Compound; Space group; Case; Theory; Remark; Electron affinity (EA) [eV]; measured
MgZn4O5; I4/mmm; (110) surface, 8.5 Å film; PBEsol; -; 3.89; Zn0.8Mg0.2O (P63mc): electron affinity = 3.7 eV (film, UPS and UV-vis Tauc gap)
Cd1 Pb1 Te2(11-20) surface; #166; 4.4 Å thick film; PBEsol; -; 3.80; -
thorite (thorium silicate); -; (110) facet, 10.1 Å thick film; LDA; -; 3.19; -
Ta2O5 (tantala); #65; (010) facet, 6.6 Å thick film; HSE06@PBE; -; 3.11; Ta2O5 (phase not stated): electron affinity = 3.3 eV
antifluorite Na2S; Fm-3m; (111) surface, 3.8 Å film; HSE03; -; 1.55; -
1T-HfSe2; P-3m1; sheet, 4 layers; PBE+rVV10L; -; 5.13; -
Sb2STe2; -; sheet; HSE06; doubtful; 4.74; -
ordered Cd0.5Hg0.5Te(11-20) surface; #156; 9.2 Å thick film; rSCAN; -; 4.06; -
AlS (aluminum monosulfide); -; 2D sheet; PBEsol; -; 4.18; -
C1 Ge2 Si3(100) surface; #119; H-terminated 3.7 Å slab; PBE; -; 3.24; -
Ga1 In1 S1 Se1; #156; 2D sheet, thickness of 3 layers; LDA; doubtful; 4.90; -
ordered WSe1.5S0.5; #8; 2D sheet, 1L; RPBE; doubtful; 3.49; -
SbBr3 (antimony tribromide); #148; 2D sheet, thickness of 4 layers; LDA; -; 4.38; -
Sb2Te3 (antimony(III) telluride); #62; 2D sheet, 1L; HSEsol; -; 3.98; -
beta-GaAlO3(100) surface; -; 11.8 Å thick film; PBEsol; -; 3.93; -
Ba2 La1 O6 Sb1(010) surface; #12; 9.1 Å thick film; PBEsol; -; 3.02; -
Cu2GeSe3 (copper germanium selenide); #9; (010) facet, 11.9 Å thick film; r2SCAN+D3(BJ)-ATM; -; 4.59; -
ordered ZnS0.6Te0.4(100) surface; #5; 17.8 Å thick film; HSE06@PBE; -; 3.95; -
rock-salt sodium bromide(001) surface; #225; 12.1 Å thick film; r2SCAN; -; 1.76; NaBr (Fm-3m): electron affinity = 0.4 eV (experimental parameter quoted from the review by Poole et al.)
Ge2 N4 Si1(010) surface; #11; 4.6 Å thick film; PBEsol; -; 5.51; -
Hg4 S2 Se1 Te1(010) surface; #8; 4.3 Å thick film; LDA; -; 3.84; -
ScGe2SbSe5; P3m1; sheet, 1 layer; rev-vdW-DF2; doubtful; 5.57; -
TiGeO4; Pmn21; (100) surface, 4.4 Å film; PBE; -; 5.64; -
Br1 Mo1 P1; -; 2D sheet; LDA; doubtful; 3.48; -
N5 Sc4 Y1(110) surface; #87; 5.1 Å thick film; PBE; -; 2.75; -
zinc-blende Sn0.5Ge0.5(110) surface; -; H-terminated 10.8 Å slab; PBEsol; -; 3.93; -
Cd2 Mg1 Se3(10-10) surface; #186; 7.5 Å thick film; HSE06@PBE; -; 4.03; -
ordered Ge0.25Si0.75(100) surface; #31; H-terminated 5.9 Å slab; SCAN; -; 2.90; -
ordered Zr0.5Ti0.5O2(100) surface; #31; 5.8 Å thick film; HSE06; -; 2.83; -
H4CdZnO4; P2/m; sheet, 1 layer; HSE06@PBE; -; 1.56; -
tetragonal zircon BVO(110) surface; -; 7.8 Å thick film; vdW-DF; -; 5.23; -
Ga5 In1 S2 Se4; #8; 2D sheet, thickness of 2 layers; HSE06@PBE; doubtful; 3.73; -